{"formula": "tetragonal Ag2MgSe4Sn", "sg": "I-42m", "xc": "hybrid DFT (HSE06)", "calculated smallest direct gap [eV]": 1.056}
{"formula": "monoclinic CdI4Li2", "sg": "C2/m", "xc": "LC-ωPBE", "calculated smallest direct gap [eV]": 8.308, "shear modulus (Hill average) [GPa]": 6.97, "Young's modulus (Hill average) [GPa]": 18.25, "Poisson's ratio (Hill average)": 0.309, "longitudinal speed of sound in a polycrystal [km/s]": 2.367, "transverse speed of sound in a polycrystal [km/s]": 1.244}
{"formula": "orthorhombic SSnTe", "sg": "I2_12_12_1", "case": "-3% uniaxial deformation along [100]", "xc": "DD-RSH-CAM+SOC", "calculated smallest direct gap [eV]": 2.079}
{"formula": "Ca3Se2Te", "sg": "P-3m1", "xc": "hybrid DFT (HSE06)", "calculated smallest direct gap [eV]": 3.249, "hole mass (harmonic mean over directions) [m_e]": 0.425, "shear modulus (Hill average) [GPa]": 31.19, "Young's modulus (Hill average) [GPa]": 76.56, "elastic constant C11 [GPa]": 86.09, "elastic constant C12 [GPa]": 24.61}
{"formula": "RbSeO4", "sg": "P-1", "case": "on the lattice of KSeO4", "xc": "HISS", "calculated smallest direct gap [eV]": 7.254}
{"formula": "Tl2SnPbBr6", "sg": "R3", "xc": "DD-PBE0", "calculated smallest direct gap [eV]": 3.170}
{"formula": "CsRbInGaO4", "sg": "I-4", "case": "at 9 GPa", "xc": "DD-r²SCANH+SOC", "calculated smallest direct gap [eV]": 5.712}
{"formula": "tetragonal AgCsPo", "sg": "P4/nmm", "case": "+3% biaxial (001) strain at constant perpendicular cell length", "xc": "TASK", "calculated smallest direct gap [eV]": 1.661}
{"formula": "triclinic CF5NS2", "sg": "P-1", "case": "P = 4 GPa", "xc": "OFR2", "calculated smallest direct gap [eV]": 3.143}
{"formula": "orthorhombic ordered Sn0.125Ge0.125Si0.75", "sg": "Pmm2", "case": "P = 4 GPa", "xc": "ωB97X", "calculated smallest direct gap [eV]": 5.168}
{"formula": "In2Ga3As4Sb", "sg": "R3m", "xc": "PBE0", "calculated smallest direct gap [eV]": 0.705}
{"formula": "trigonal Cd2Se3Zn", "sg": "P3m1", "case": "-3% uniaxial deformation along [0001]", "xc": "hybrid DFT (HSE06)", "calculated smallest direct gap [eV]": 1.628, "energy relative to the unstrained cell [meV/atom]": 5.545, "uniaxial stress, positive in tension [GPa]": -2.143, "experimental value": "unstrained Cd2Se3Zn (alloy, P63mc): band gap 1.99 eV (295 K, photoluminescence)"}
{"formula": "tetragonal Al4BSb5", "sg": "I-4", "xc": "hybrid DFT (HSE06)", "calculated smallest direct gap [eV]": 2.120}
{"formula": "cubic MgTe (magnesium telluride)", "sg": "Fm-3m", "case": "+3% (111) biaxial strain", "xc": "hybrid DFT (HSE06)", "calculated smallest direct gap [eV]": 2.409, "experimental value": "unstrained MgTe (F-43m): band gap 3.6 eV"}
{"formula": "orthorhombic Ca3SSe2", "sg": "Immm", "xc": "DFT-PBEsol", "calculated smallest direct gap [eV]": 2.635}
{"formula": "RbBH4", "sg": "F-43m", "case": "on the lattice of CsBH4", "xc": "WC", "calculated smallest direct gap [eV]": 5.865}
{"formula": "cubic SrSiO3 (strontium metasilicate)", "sg": "Pm-3m", "case": "P = 15 GPa", "xc": "DD-r²SCANH", "calculated smallest direct gap [eV]": 7.941}
{"formula": "tetragonal AgAlSe4Si", "sg": "I-4", "case": "+1% uniaxial deformation along [001]", "xc": "hybrid DFT (HSE06)", "calculated smallest direct gap [eV]": 3.234}
{"formula": "tetragonal CdF4Tl2", "sg": "I4/mmm", "xc": "hybrid DFT (HSE06)", "calculated smallest direct gap [eV]": 4.929}
{"formula": "CsBr2", "sg": "C2/m", "case": "on the lattice of FrBr2", "xc": "B1WC", "calculated smallest direct gap [eV]": 3.207}
{"formula": "monoclinic ordered Cd0.5Zn0.5Se0.25S0.75", "sg": "C2", "xc": "DSH", "calculated smallest direct gap [eV]": 2.867}
{"formula": "tetragonal BiNbO4 (bismuth orthoniobate)", "sg": "I4_1/a", "xc": "hybrid DFT (HSE06)", "calculated smallest direct gap [eV]": 4.357, "experimental value": "BiNbO4 (P-1): optical gap 3.36 eV (at an unstated temperature, by diffuse reflectance, on a polycrystal)"}
{"formula": "orthorhombic Mg2PbSe4Sn", "sg": "Pmm2", "xc": "DFT (LDA)", "calculated smallest direct gap [eV]": 0.825}
{"formula": "orthorhombic AgLiS", "sg": "Cmme", "xc": "hybrid DFT (HSE06)", "calculated smallest direct gap [eV]": 3.384}
{"formula": "monoclinic O7Si2SrZr", "sg": "C2", "xc": "MS2", "calculated smallest direct gap [eV]": 5.146}
{"formula": "tetragonal Al2In5Sb7", "sg": "I-4m2", "xc": "r²SCAN0", "calculated smallest direct gap [eV]": 1.561}
{"formula": "xenotime-type lutetium orthophosphate", "case": "P = 4 GPa", "xc": "hybrid DFT (HSE06)", "calculated smallest direct gap [eV]": 8.229, "experimental value": "LuPO4 (I41/amd) at ambient pressure: band gap 8.27 eV (approximate value)"}
{"formula": "β-NOTa", "xc": "hybrid DFT (HSE06)", "calculated smallest direct gap [eV]": 3.380, "experimental value": "smallest direct gap 2.67 eV (powder, optical)"}
{"formula": "tetragonal AgAlS4Sn", "sg": "I-4", "xc": "hybrid DFT (HSE06)", "calculated smallest direct gap [eV]": 2.896}
{"formula": "rhombohedral AlO4ScZn", "sg": "R3m", "xc": "mBJ", "calculated smallest direct gap [eV]": 4.885}
{"formula": "monoclinic As2B3GaSb2", "sg": "Cm", "case": "+2% axial strain along [010] at fixed cross-section", "xc": "hybrid DFT (HSE06)", "calculated smallest direct gap [eV]": 0.716}
{"formula": "monoclinic BiMg2Na3O6", "sg": "C2/m", "xc": "HISS+SOC", "calculated smallest direct gap [eV]": 4.886}